First-principles data

Al₂GaSb₃ (space group P3m1), at 1 GPa
functional: HSE06@PBE
theoretical smallest direct gap: 1.220 eV

AlGa₂Sc₃N₆ (space group Cm), at 12 GPa
functional: r2SCAN meta-GGA
volume: 11 Å³ per atom

Li2SnF6 (space group P-31m)
functional: r2SCAN meta-GGA
theoretical band gap: 6.3 eV

AgFe (space group P4/mmm)
functional: EAM (force field)
elastic constant C44: 67.64 GPa

MoReS2Te2 (space group Pm), at 8 GPa
functional: PBE+D3(BJ)
volume: 19 Å³ per atom

BeCo₂Ti (space group Fm3̄m), +2.25% equibiaxial strain in (110)
functional: PET-OMat-S (machine-learned potential)
volume: 11 Å³ per atom

Fe₂Mn (space group Fmmm), +1.5% [001]/[100] shear strain
functional: MEAM (force field)
energy relative to the unstrained cell: 0.750 meV/atom
shear stress: 1.347 GPa

SnZrHf₂O₈ (space group P1), +2.4% [001] uniaxial strain, lateral dimensions fixed
functional: vdW-DF-C09
remark: doubtful
hole mass (harmonic mean over directions): 2.721 m_e

VNb₇ (space group P2/m)
functional: PET-OMAD-S (machine-learned potential)
formation energy: 0.0 eV per atom

Ga₂AgTi (space group Fm3̄m), same cell size and shape as TiAgAl₂
functional: revPBE
density of states within about 0.2 eV of the Fermi level: 0.912 states/eV per atom
mean Fermi velocity: 2.890 10⁵ m/s

MgHgZnTe3 (space group P3m1)
functional: LDA (VWN)
density of states within about 0.2 eV of the Fermi level: 0.500 states/eV per atom

cubic perovskite strontium hafnium sulfide
functional: DFT (PBEsol)
remark: doubtful
mean electronic relative permittivity: 10.22
long-wavelength refractive index (mean over directions): 3.196

tetragonal lead titanium oxide, at 16 GPa
functional: r2SCAN meta-GGA
hole mass (harmonic mean over directions): 0.423 m_e

γ-TiAl (space group P4/mmm)
functional: r2SCAN meta-GGA
volume: 16 Å³ per atom

Au₂Zr (space group I4/mmm), same cell size and shape as TiAu₂
functional: revPBE
theoretical band gap: 0.0 eV

InAgCl₄ (space group C2/m), +0.75% equibiaxial strain in (100)
functional: PET-OMAD-S+D3(BJ) (machine-learned potential)
energy relative to the unstrained cell: 0.556 meV/atom
mean in-plane stress, positive in tension: 0.489 GPa

PbSi₃C₄ (space group P3m1), under uniaxial strain of +0.75% in the [112̄0] direction
functional: r2SCAN0
theoretical band gap: 1.9 eV

Mo₂W₂S₃Te₅ (space group Pm), under uniaxial strain of -1.5% in the [100] direction
functional: r2SCAN+D3(BJ)
volume: 23 Å³ per atom

Zn₂SSe (space group P3m1), under uniaxial strain of +0.75% in the [112̄0] direction
functional: DFT (PBE)
theoretical smallest direct gap: 1.358 eV

Al₃YLa₂O₉ (space group Cmmm), +1.6% equibiaxial strain in (001)
functional: DFT (PBE)
lattice constant a: 5.441 Å
lattice constant b: 16.31 Å
lattice constant c: 3.741 Å
density: 5.920 g/cm³
mean distance to the nearest neighbour: 2.053 Å
shortest distance from Al to its first shell of neighbours: 1.871 Å

MgMnSe2 (space group P-4m2)
functional: r2SCAN+rVV10
remark: doubtful
hole mass (harmonic mean over directions): 1.297 m_e

B1 lithium chloride
functional: GW (G₀W₀@PBE)
theoretical smallest direct gap: 9.288 eV
measured: band gap 9.3 eV (NaCl structure)

FeMn2ReO6 (space group P21/c)
functional: PBE+U
formation energy: -1.9 eV per atom

AuCs₂PI₆ (space group P4/mmm)
functional: MACE-MPA-0 (machine-learned potential)
bulk modulus: 17 GPa

SnSi₂ (space group Imma), at 3 GPa
functional: DFT (PBEsol)
theoretical band gap: 0.0 eV

Sc₃BBi (space group Pm3̄m)
functional: DFT (PBEsol)
remark: doubtful: differences from other cells or methods may come from unequal k-meshes, smearings or other settings
shear modulus (Hill average): 66.97 GPa
Young's modulus (Hill average): 158.9 GPa
elastic constant C11: 196.0 GPa
elastic constant C12: 28.83 GPa
elastic constant C44: 57.71 GPa
Poisson's ratio (Hill average): 0.187

rock salt barium sulphide (space group Fm3̄m), at 1 GPa
functional: PBEsol+D3
theoretical band gap: 2.1 eV
measured: BaS (Fm-3m) at ambient pressure: band gap 3.88 eV

Ga₃In₂N₅ (space group R3m), +4.5% [11̄00]/[112̄0] shear strain
functional: r2SCAN meta-GGA
theoretical smallest direct gap: 0.393 eV
measured: Ga3In2N5 (alloy, P63mc): band gap 2.05 eV (film, optical transmission)

Ni₈Ge₃Si (space group Pmm2), under uniaxial strain of -0.75% in the [010] direction
functional: DFT (PBEsol)
density of states within about 0.4 eV of the Fermi level: 0.549 states/eV per atom
energy relative to the unstrained cell: 0.571 meV/atom
uniaxial stress, positive in tension: -2.196 GPa

RhCo (space group P3m1)
functional: r2SCAN+rVV10
density of states within about 0.2 eV of the Fermi level: 1.176 states/eV per atom
spin polarisation near the Fermi level: -34.58 %
largest spin moment on one atom: 2.103 μB

SnPbSeTe (space group R3m)
functional: revPBE
formation energy: -0.4 eV per atom

copper gallium oxide (space group Pna2₁)
functional: GLLB-SC
theoretical smallest direct gap: 0.994 eV
measured: band gap 1.47 eV (powder, diffuse reflectance absorption edge)